Calculated properties

hawleyite (cadmium sulphide); PW91; Poisson's ratio (Voigt–Reuss–Hill average): 0.357; aggregate compressional wave velocity VP: 4.106 km/s; vt (polycrystal): 1.938 km/s; elastic Debye temperature θD: 219.1 K [experiment: CdS (P63mc): Poisson's ratio 0.364 (isotropic average of measured elastic constants), Debye temperature 219 K; CdS (hexagonal, class 6mm, P63mc): transverse speed of sound 1800 m/s (piezoelectrically stiffened shear mode v4D); CdS (wurtzite, P63mc): longitudinal speed of sound 4.24 km/s]
inverse perovskite Sc3AlN; DFT-LDA; Poisson's ratio (Voigt–Reuss–Hill average): 0.190; aggregate compressional wave velocity VP: 8.372 km/s; vt (polycrystal): 5.182 km/s; elastic Debye temperature θD: 670.8 K
ScN (Fm-3m); DFT (PBE); Poisson's ratio (Voigt–Reuss–Hill average): 0.192; aggregate compressional wave velocity VP: 9.764 km/s; vt (polycrystal): 6.031 km/s; elastic Debye temperature θD: 877.4 K [experiment: Debye temperature 721 K]
ordered Si0.875Ge0.125 (P-43m, No. 215); DFT (PBEsol); Poisson's ratio (Voigt–Reuss–Hill average): 0.228; hardness (Vickers, empirical estimate): 9.100 GPa; aggregate compressional wave velocity VP: 7.890 km/s; vt (polycrystal): 4.685 km/s; elastic Debye temperature θD: 565.7 K
Sr2RuFeO6 (Fm-3m, No. 225); r2SCAN meta-GGA; Poisson's ratio (Voigt–Reuss–Hill average): 0.268; aggregate compressional wave velocity VP: 7.095 km/s; vt (polycrystal): 3.993 km/s; elastic Debye temperature θD: 575.6 K
L12 TiPt3 (Pm-3m); DFT (PBEsol); Poisson's ratio (Voigt–Reuss–Hill average): 0.297; aggregate compressional wave velocity VP: 4.953 km/s; vt (polycrystal): 2.662 km/s; elastic Debye temperature θD: 360.4 K
caesium bismuthide (Fm-3m, No. 225), external pressure of 2 GPa; PBE+D3(BJ); Poisson's ratio (Voigt–Reuss–Hill average): 0.327
lanthanum tristannide (Pm-3m, No. 221), constrained to the LaPb3 lattice; PBE+D3; Poisson's ratio (Voigt–Reuss–Hill average): 0.289; aggregate compressional wave velocity VP: 3.108 km/s; vt (polycrystal): 1.694 km/s; elastic Debye temperature θD: 181.0 K [experiment: unstrained LaSn3 (Pm-3m): Debye temperature 205 K (calorimetric, experimental value quoted from Bucher et al.)]